Calculated properties

YInAlN3 (space group P3m1, no. 156); B3LYP; theoretical lowest direct band-gap energy E_dir: 3.587 eV
HfVTiO6 (space group P3m1, no. 156), external pressure of 5 GPa; PBEsol+U; N(E) within ~0.2 eV of E_F: 0.251 states/eV per atom; spin polarization around the Fermi energy: 99.98 %; highest spin magnetic moment among all atomic sites: 1.103 Bohr magnetons
Y2ScAlN4 (space group R-3m, no. 166); vdW-DF-cx (remark: doubtful: it includes the strain energy of another functional's geometry); E_f: -1.73 eV/atom
WTiGe2 (space group Pmm2, no. 25), uniaxially strained by -0.75% along [001]; r2SCAN+rVV10; N(E) within ~0.2 eV of E_F: 0.386 states/eV per atom; Fermi-surface average of v_F: 6.282 10⁵ m/s
ordered W0.5Mo0.5O3 (space group P4/nmm, no. 129), (110) in-plane biaxial strain of +0.5%; PET-MAD-S 1.6 (machine-learned potential); lowest optical phonon frequency at Γ (imaginary shown as negative): -194.7 cm⁻¹
Pb2ZrSnO6 (space group Fm-3m, no. 225), external pressure of 7.5 GPa; HSE06@PBE; theoretical E_gap: 3.67 eV
cubic BaTiO3 (space group Pm-3m), started as Pmmm; MACE-MPA-0 (machine-learned potential); E_f: -3.22 eV/atom; vs lab value: BaTiO3 (P4mm): formation enthalpy = -394.8 kcal/mol, or -3.424 eV/atom
NaCrSiO4 (space group P213, no. 198); PBE+U; highest spin magnetic moment among all atomic sites: 2.860 Bohr magnetons
MnSeO4 (space group Cmcm, no. 63), AFM, alternating (001) planes; MS2; highest spin magnetic moment among all atomic sites: 4.431 Bohr magnetons; vs lab value: MnSeO4 (α, NiSO4 type, Cmcm): ordered moment = 4.76 μB (for Mn, 5 K, neutron diffraction)
Sr2Mn2O5 (space group P4/mmm, no. 123), spin-paired calculation; LAK; N(E) within ~0.2 eV of E_F: 0.883 states/eV per atom
Hf2NbTiSi4 (space group Pm, no. 6); r2SCAN+SOC; N(E) within ~0.2 eV of E_F: 0.391 states/eV per atom
MgCdSnGeO6 (space group R3, no. 146), (0001) in-plane biaxial strain of +3%; PBE0@PBE; theoretical E_gap: 3.58 eV
BiSb5Te6 (space group P3m1, no. 156); PBE+D3(BJ); E_f: -0.13 eV/atom
Sn2ZnS2Se (space group Cm, no. 8); LDA; ρ_calc: 5.451 g/cm³; mean NN distance: 2.428 Å; lattice parameter a: 15.66 Å; unit-cell edge length b: 3.950 Å; length of lattice vector c: 4.391 Å; lattice parameter β (conventional cell): 90.96 °
Mn2Fe2PdNi3 (space group Pmmm), -1.5% uniaxial strain along [010]; AM05; theoretical E_gap: 0.00 eV
Sr2ScMnO5F (space group Pmmm, no. 47); HSEsol (remark: not the ground state); theoretical E_gap: 0.00 eV
ordered Ta0.5Nb0.5P (space group Pmm2, no. 25), uniaxially strained by +0.5% along [100]; PBEsol; average volume per atom: 15.5 A^3/atom
HfVN2 (space group P4/mmm), spins alternating (110) planes; PBEsol; average volume per atom: 10.2 A^3/atom
Zn2HfSiO6 (space group R3, no. 146); PBEsol; average volume per atom: 10.1 A^3/atom
AgNiGe2O6 (space group C2/c); PBE+U; highest spin magnetic moment among all atomic sites: 1.800 Bohr magnetons
Ba2PbZrO6 (space group P4/mmm, no. 123); MACE-MPA-0 (machine-learned potential); VRH shear modulus G: 64.83 GPa; Young's modulus (Voigt–Reuss–Hill average): 164.6 GPa; C11: 223.3 GPa; C12: 66.91 GPa; C13: 67.65 GPa; C33: 220.8 GPa
CaMg2Bi2 (space group P-3m1, no. 164); RPBE; C13: 17.12 GPa; C33: 56.79 GPa; C44: 22.20 GPa; Hill-averaged Poisson ratio: 0.232; longitudinal sound speed in the polycrystalline material: 3.435 km/s; polycrystalline transverse sound velocity: 2.029 km/s
27R-SiC, uniaxially strained by +1.5% along [1-100]; PBE; average volume per atom: 10.6 A^3/atom; vs lab value: unstrained SiC (27-layer polytype, R3m): volume = 10.34 Å³/atom (diffraction)
LiNbO3-type MgSiO3, uniaxially strained by -2.4% along [1-100], zero transverse strain; PBEsol; theoretical E_gap: 5.75 eV; vs lab value: unstrained MgSiO3 (enstatite, Pbca): band gap = 8.8 eV (300 K, normal-incidence specular reflectance)